First-principles data

We ran rev-vdW-DF2 on CuPb₃O₄ (Fmm2) and found that its hole conductivity effective mass (directional harmonic mean) is 2.788 m0 and its maximum site-projected spin moment is 0.406 Bohr magnetons.
We ran DFT-PBE on RbSnF₃ (Pm-3m) and found that its softest optical mode frequency at q = 0 (negative if unstable) is -171.7 1/cm.
We ran DFT-PBEsol on W₁₀GeSi₅ (Fmm2) and found that its longest Si bond length in the first coordination shell is 2.832 Å.
In the lab, FeGa (R-3m) shows a volume of 13.33 Å³/atom (diffraction). We ran MACE-MPA-0 (machine-learned potential) on FeGa (Pm-3m) and found that its atomic volume is 12.5 Å3/atom.
When La₂Ru₃Fe₃Si₄ (P2/m) is calculated with DFT-PBEsol, the magnetization M is 0.32 μB/atom.
We ran DFT-PBE on Be₃CoO₄ (I-42m) and found that its elastic modulus C33 is 254.6 GPa, its elastic modulus C44 is 132.7 GPa, its maximum site-projected spin moment is 2.258 Bohr magnetons, its Poisson's ratio (Hill) is 0.272, its polycrystalline P-wave velocity is 9.139 km s⁻¹ and its aggregate shear-wave velocity V_S is 5.116 km s⁻¹.
When In₃GaN₄ (C2/m) (-1.6% equibiaxial strain in (001)) is calculated with DFT-PBEsol, the strain energy is 7.227 meV atom⁻¹ and the average in-plane stress (tensile positive) is -6.081 GPa.
We ran GFN1-xTB (tight binding) on Ge₇Si₅ (Cm) (-3.6% equibiaxial strain in (001), other strain components zero) and found that its strain energy is 37.14 meV atom⁻¹ and its average in-plane stress (tensile positive) is -7.668 GPa.
When SnGeSeTe (Pmn21) is calculated with DFT (r2SCAN), the calculated smallest direct gap is 0.765 eV.
When LiAsF₄ (C2/m) is calculated with PBE+D3(BJ), the K_0 is 24 GPa.
Experimentally, unstrained AlN (P63mc) has an electronic permittivity of 4.6. Experimentally, unstrained AlN (phase not stated) has a refractive index of 2.2 (visible light). When B1 AlN (+2% equibiaxial strain in (111), other strain components zero) is calculated with DFT-PBE, the average ε_∞ is 5.194, the mean long-wavelength refractive index is 2.279 and the refractive index difference n_e − n_o is -0.027.
We ran PBE0@PBE on CsPbSnI₅ (Fmmm) (uniaxially strained by +1% along [010], zero transverse strain) and found that its calculated energy band gap is 3.10 eV.
When Pb2AuTaO6 (Fm-3m) is calculated with optB88-vdW, the electronic density of states near the Fermi level (within about 0.2 eV) is 0.270 states/eV per atom.
When MgCdSSe (Pmm2) is calculated with HSE06@PBE, the calculated smallest direct gap is 2.398 eV.
When NbTaCSi (R3m) is calculated with SevenNet-0 (machine-learned potential), the K_0 is 203 GPa.
In the lab, unstrained BaS (rock-salt, Fm-3m) shows an electronic permittivity of 4.64. We ran DFT-PBE on B1 BaS (uniaxial strain ε = -2% along [001]) and found that its softest optical mode frequency at q = 0 (negative if unstable) is 130.5 1/cm and its average ε_∞ is 4.841.
When a nanosheet of TiBr₃ (+0.75% uniaxial strain along the shortest lattice vector) is calculated with DFT-PBE, the electronic density of states near the Fermi level (within about 0.2 eV) is 0.491 states/eV per atom, the spin polarization P close to the Fermi level is 99.96 %, the maximum site-projected spin moment is 0.744 Bohr magnetons, the strain energy is 0.267 meV atom⁻¹ and the uniaxial stress (tension positive) is 0.191 N/m.
When SiS2 (Ibam) is measured, the highest zone-centre phonon is 630 cm⁻¹ (bulk chain structure of edge-sharing tetrahedra, Raman). We ran r2SCAN+rVV10 on orthorhombic SiS₂ (remark: without LO-TO splitting) and found that its highest Γ-point phonon frequency is 623 1/cm.
When AlGaN₂ (R-3m) is calculated with optB88-vdW, the atomic volume is 9.1 Å3/atom.
When WAs₂ (C2/m) (uniaxial strain ε = +3% along [100]) is calculated with DFT-PBEsol, the electronic density of states near the Fermi level (within about 0.2 eV) is 0.459 states/eV per atom.
When NaBiTi₂O₆ (P4mm) is calculated with DFT-PBE (remark: doubtful), the electron band mass is 1.04 m0.
We ran DFT (r2SCAN) on L10 CuNi (P4/mmm) (remark: doubtful) and found that its electronic density of states near the Fermi level (within about 0.2 eV) is 1.030 states/eV per atom.
When Sn₂ScTaO₆ (P4/mmm) (at the lattice parameters of Sn₂AlTaO₆) is calculated with DFT-PBE, the calculated energy band gap is 1.45 eV.
Experiment gives ZnF2 (P42/mnm) a band gap of 7.0 eV. We ran PBE0@PBE on rutile ZnF₂ (P4₂/mnm) and found that its calculated energy band gap is 6.81 eV.